compound; symmetry; system; functional; remark; magnetic moment [μB/atom]; observed
CuAgTi; I4mm; -; r2SCAN meta-GGA; -; 0.21; -
ordered MnAl0.5In0.5; P4/mmm; -; DFT-LDA; -; 1.54; -
AlNi5; Cmmm; -4.5% strain applied along the [001] axis; DFT-LDA; -; 0.19; -
CoRhCaP2; I-4m2; -; HSE06 hybrid DFT; doubtful: the cell's symmetry or starting geometry may have kept it from a lower structure; 0.29; -
CuMn2SnO6; R3; -; mBEEF; -; 0.76; -
MnNb2; I4/mcm; -; DFT-LDA; -; 0.00; -
B2 PdMn; Pm-3m; sheared by +1.8% between the [110] and [001] axes; r2SCAN meta-GGA; not the ground state; 2.28; -
Ca4CoCuAg2N2; I4/mmm; -; r2SCAN+rVV10; -; 0.15; -
Nb3Co4Zn; R-3m; -; GAM; -; 0.63; -
HgMn3Te4; P1; -3% strain applied along the [010] axis; HSE12s; -; 0.00; -
FeCo2Ga; Fm-3m; -; rSCAN; -; 1.29; saturation moment per atom = 1.26 μB
Ag4RuTi3; P4/mmm; -; vdW-DF-cx; -; 0.09; -
Au5Cr; Pmmm; -; PBEsol+SOC; -; 0.00; -
InCo2Ta; Fm-3m; in the unit cell of TaRu2In; DFT (PBEsol); -; 0.50; -
Co3Fe2Si; P-3m1; -; TM; -; 1.69; -
CoCuAg8; Cmmm; on the lattice of CoCuPt8; SOGGA; -; 0.13; -
Pt5Mn; P2/m; -; r2SCAN meta-GGA; -; 0.87; -
GaV3O6; R3; -; DFT (PBEsol); -; 0.60; -
CuZnP2O7; P1; -; DFT (PBEsol); -; 0.09; -
paramontroseite VO2; Pnma; -; r2SCAN meta-GGA; -; 0.33; -
Co4Mn3Fe; Im-3m; -; HSE06 hybrid DFT; -; 2.66; -
CrTiZr2Hf4N4; Imm2; -; HSE06 hybrid DFT; -; 0.19; -
PdFe4Zr; F-43m; -; r2SCAN+rVV10; -; 1.60; -
Au5Fe; Cmmm; -; WC; -; 0.53; -